Simulation summary

Crystal, Symmetry, Functional, Result, experimental value
trigonal VSn2S2Se4, P3m1, rVV10, net magnetization 0.1 μ_B/atom, -
hexagonal LiBaSb, P-6m2, PET-MAD-S 1.6 (machine-learned potential), volume per atom 32 Å³ per atom, "LiBaSb (P63/mmc): volume = 31.22 Å³/atom (293 K, diffraction)"